Simulation summary

Pd<sub>4</sub>AgAl<sub>5</sub> (#123) by r2SCAN+rVV10 → volume 14.4 A^3/atom
gallium(III) arsenide (#194) by DFT (PBEsol) → volume 18.8 A^3/atom [measured: GaAs (F-43m): volume 22.59 Å³/atom (diffraction)]
NbRu (#65) by TM → volume 15.7 A^3/atom [measured: NbRu (P4/mmm): volume 15.88 Å³/atom (diffraction)]
Ti<sub>3</sub>S<sub>2</sub>O<sub>4</sub> (#12) by vdW-DF2 → volume 16.4 A^3/atom
BaCd<sub>2</sub>Sb (#99) by PET-OMat-S (machine-learned potential) → volume 34.3 A^3/atom
zircon-type yttrium orthovanadate, P = 3 GPa by PET-OMAD-S+D3(BJ) (machine-learned potential) → volume 12.7 A^3/atom [measured: YVO4 (I41/amd) at ambient pressure: volume 13.28 Å³/atom (diffraction)]
InSbSe3 (Cmc21), +1.5% uniaxial strain along [100] by DFT-LDA → volume 25.6 A^3/atom
HfNb<sub>4</sub>Mo (#38) by DFT (r2SCAN) → volume 18.2 A^3/atom
HfTiSi (#189) by rev-vdW-DF2 → volume 17.1 A^3/atom
Zn<sub>2</sub>Al<sub>2</sub>S<sub>2</sub>Se<sub>3</sub> (#164) by r2SCAN+D3(BJ) → volume 21.0 A^3/atom
Sr<sub>2</sub>AgMg (#123) by MACE-MPA-0 (machine-learned potential) → volume 33.8 A^3/atom
Sr<sub>2</sub>YInAg<sub>2</sub>Se<sub>6</sub> (#8) by DFT (r2SCAN) → volume 25.8 A^3/atom